Crystal  Symmetry  Theory  Volume [Å³ per atom]  measured
Sc2Ni5GaB2  P4/mbm  r²SCAN  11.5  -
LaAlO3  P-1  r²SCAN  13.8  LaAlO3 (Pm-3m): volume = 11.08 Å³/atom (diffraction)
PuGeF6  Fm-3m  r²SCAN  20.9  -
La2MgGa4Al3  P-4m2  r²SCAN  21.1  -
CeAcSbO2  I4mm  r²SCAN  22.8  -
Cs2Ce2ZrSe6  C2/m  r2SCAN+rVV10  35.2  -
C8H12O3  P-1  r2SCAN+rVV10  8.3  volume = 9.09 Å³/atom (295 K, diffraction)
Fr2NaAlF6  R-3m  r²SCAN  17.1  -
YAgAl  C2/m  r²SCAN  21.5  -
Fe4Pd5  I4/mmm  r²SCAN  13.9  -
Sr2ScO3F  P4/nmm  r²SCAN  15.0  -
Sc2Ni12As7  P-6  r²SCAN  13.1  -
AcGaIrO6  P312  r²SCAN  13.9  -
PbReO4I  Pmn21  r²SCAN  20.4  -
Ca2PtCu3Ge4  P-4m2  r²SCAN  17.7  -
Rb3Y(IO3)6  P-1  r²SCAN  18.0  -
HoCrO4Br  C2/m  r²SCAN  16.3  -
KCu2Br2Cl  Cmcm  r2SCAN+rVV10  25.0  -
HoFe2B2  I4/mmm  r²SCAN  11.6  -
La4Co4Ga  C2/m  r²SCAN  22.1  -
Zr2Co2Ni  C2/c  r²SCAN  15.0  -
LiMnNpO6  P42nm  r²SCAN  10.9  -
WB2  Pmmn  r²SCAN  9.5  WB2 (P6/mmm): volume = 8.03 Å³/atom (diffraction)
Sc4RuIr2  R-3m  r²SCAN  18.5  -
Ca3Cr2O7  Cmc21  r2SCAN+U  11.3  -
Ba2AgP  R-3m  r2SCAN+rVV10  37.7  -
Zr5S8  C2/m  r²SCAN  21.7  -
Sc3IrO  Pm-3m  r²SCAN  15.8  -
Sc6Pd2S  P21/c  r²SCAN  21.1  -
Zn3In2Se6  R3  r2SCAN+rVV10  25.2  -
Rh5Ir7  C2/m  r²SCAN  14.0  -
ordered YSe0.8S0.2  I4/mmm  r²SCAN  23.4  -